AgAl4K2NaS8 in P2_1/c was studied in r2SCAN+rVV10, where its bulk modulus B0 equals 44 GPa.
Measurements on Al2O3 (phase not stated) find a bulk modulus of 255.07 GPa (298 K, adiabatic). Within r²SCAN, Al2O3 in Pna2_1 is found to have a bulk modulus B0 of 223 GPa.
Within r2SCAN+rVV10, CuCdPtO4 in P2/m is found to have a bulk modulus B0 of 140 GPa.
Within r²SCAN, MgTiAs2O6 in P3m1 is found to have a bulk modulus B0 of 93 GPa.
Within r²SCAN, C7V8 in Fm-3m is found to have a bulk modulus B0 of 282 GPa.
AlAs2GeLiSi6 in P3m1 was studied in r²SCAN, where its bulk modulus B0 equals 64 GPa.
Within r2SCAN+rVV10, Al9Sb7Te3 in Cm is found to have a bulk modulus B0 of 41 GPa.
RbKZn3Te4 in Ima2 was studied in r2SCAN+rVV10, where its bulk modulus B0 equals 23 GPa.
Within r²SCAN, NaNi4O5 in P-1 is found to have a bulk modulus B0 of 174 GPa.
As measured, GeSe (Pnma) has a bulk modulus of 37.9 GPa. Within r2SCAN+rVV10, GeSe in R-3m is found to have a bulk modulus B0 of 24 GPa.
Nb4S8Zn in F-43m was studied in r2SCAN+rVV10, where its bulk modulus B0 equals 91 GPa.
GeNi2Sb in P-6m2 was studied in GGA-PBEsol, where its bulk modulus B0 equals 144 GPa.
Within r²SCAN, Ca2Ta2O7 in Fd-3m is found to have a bulk modulus B0 of 164 GPa.
Within r2SCAN+rVV10, CrCuP2S6 in P2_1/c is found to have a bulk modulus B0 of 38 GPa.
LiC5 in C2/m was studied in r²SCAN, where its bulk modulus B0 equals 162 GPa.
Within r²SCAN, orthorhombic SnTi3 is found to have a bulk modulus B0 of 117 GPa.
HgMg2Te3 in Fdd2 was studied in r²SCAN, where its bulk modulus B0 equals 38 GPa.
N5Zr6 in I4/mmm was studied in r²SCAN, where its bulk modulus B0 equals 232 GPa.
AlB8Mg2Zr in P2/m was studied in r²SCAN, where its bulk modulus B0 equals 177 GPa.
O4TiV in Cmmm was studied in GGA-PBEsol, where its bulk modulus B0 equals 230 GPa.
K3Pb5ThF17 in Pm was studied in r²SCAN, where its bulk modulus B0 equals 47 GPa.
When AlCuO2 (R-3m) is measured, the bulk modulus is 200 GPa (high-pressure X-ray diffraction). AlCuO2 in I-4m2 was studied in r2SCAN+U, where its bulk modulus B0 equals 131 GPa.
AsCd2I in I-42d was studied in r2SCAN+rVV10, where its bulk modulus B0 equals 35 GPa.
Within r2SCAN+U, Ag3LiNi2O6 in C2/m is found to have a bulk modulus B0 of 150 GPa.
BiIrTi in F-43m was studied in r²SCAN, where its bulk modulus B0 equals 151 GPa.
Within r²SCAN, Be8CoGa in R-3m is found to have a bulk modulus B0 of 118 GPa.
Within r²SCAN, CsRbHg2Cd4Te7 in Cmm2 is found to have a bulk modulus B0 of 25 GPa.
Within r²SCAN, CSc in Pmmn is found to have a bulk modulus B0 of 157 GPa.
O7V3 in I4/mmm was studied in r²SCAN, where its bulk modulus B0 equals 172 GPa.
B6BaGe2 in R3m was studied in r²SCAN, where its bulk modulus B0 equals 94 GPa.
Within r²SCAN, CaMgMn2O4 in R-3m is found to have a bulk modulus B0 of 149 GPa.
Re2TiV in Fm-3m was studied in r²SCAN, where its bulk modulus B0 equals 273 GPa.